Calculations on trigonal ordered Sn0.875Si0.125 [P3m1] (biaxial ε_∥ = -0.75%, (0001) plane) with SCAN yield a volume of 32.7 Å³ per atom.
With PET-MAD-S 1.6 (machine-learned potential), we obtain for TiAl [P4/nmm] (+3% uniaxial strain along [110]) (remark: doubtful: it relaxed to a cell whose proportions differ from the given one's by over 8%) a volume of 16.6 Å³ per atom.
With MEAM (force field), we obtain for monoclinic Ni2Fe3 [C2/m] (uniaxial strain ε = -0.75% along [001]) a volume of 11.6 Å³ per atom.
With PET-MAD-S 1.6+D3(BJ) (machine-learned potential), we obtain for HfSi5N8 [Pm] (+1.2% biaxial strain in the (001) plane) a volume of 11.5 Å³ per atom.
Calculations on aleksite (Bi2PbS2Te2) with LDA yield a volume of 28.9 Å³ per atom.
With PET-OMAD-S (machine-learned potential), we obtain for In4B2P3Sb3 [P3m1] a volume of 24.1 Å³ per atom.
With PBE, we obtain for tetragonal ordered AgCl0.8Br0.2 [I4/mmm] a volume of 23.1 Å³ per atom.
With PBE, we obtain for cubic DyPbSrSbO6 [F-43m] a volume of 14.9 Å³ per atom.
When IrSb3 (Im-3) is measured, the volume is 24.76 Å³/atom (diffraction). Calculations on skutterudite IrSb3 with MACE-MPA-0+D3(BJ) (machine-learned potential) yield a volume of 25.1 Å³ per atom.
With PBE, we obtain for tetragonal Cu2HgAgLa4Sb8 [I-42m] a volume of 26.4 Å³ per atom.
With PBE, we obtain for trigonal ordered Ge0.25Si0.75 [P3m1] a volume of 21.2 Å³ per atom.
When unstrained BaGeP2O8 (C2/m) is measured, the volume is 12.95 Å³/atom (293 K, diffraction). Calculations on yavapaiite-type BaGeP2O8 (uniaxial strain ε = -2% along [100]) with PBEsol yield a volume of 12.9 Å³ per atom.
With r2SCAN, we obtain for A15 GaV3 a volume of 13.5 Å³ per atom.
Calculations on tetragonal HgRu2Si [P4/mmm] with PBEsol yield a volume of 14.5 Å³ per atom.
Calculations on trigonal ordered Ga0.5Al0.5N [P3m1] with PBE yield a volume of 11.2 Å³ per atom.
With PBEsol, we obtain for hexagonal Co6WTa [P-6m2] (AFM stacking of FM (0001) layers) a volume of 11.3 Å³ per atom.
With PBE, we obtain for tetragonal Ba2SbI [P4/mmm] a volume of 45.2 Å³ per atom.
With PBEsol, we obtain for monoclinic ordered Ga1.5Al1.5N2P [Cm] a volume of 13.5 Å³ per atom.
Experiment gives TmSb (Fm-3m) a volume of 28.14 Å³/atom (diffraction). With r2SCAN, we obtain for rock-salt TmSb a volume of 29.9 Å³ per atom.
With r2SCAN, we obtain for tetragonal ScMgKN2 [P-4m2] (uniaxial strain ε = +2.4% along [001]) a volume of 19.6 Å³ per atom.
Calculations on perovskite MnTlF3 (uniaxial strain ε = +1.5% along [001]) with PBE yield a volume of 16.0 Å³ per atom.
Calculations on hexagonal PtRu3 [P-6m2] with PBEsol yield a volume of 13.7 Å³ per atom.
Calculations on monoclinic ordered W0.25Mo0.75S1.25Se0.75 [Pm] with PBE+D3(BJ) yield a volume of 18.3 Å³ per atom.
Calculations on orthorhombic B4N3P [Pmm2] with GFN1-xTB (tight binding) yield a volume of 10.1 Å³ per atom.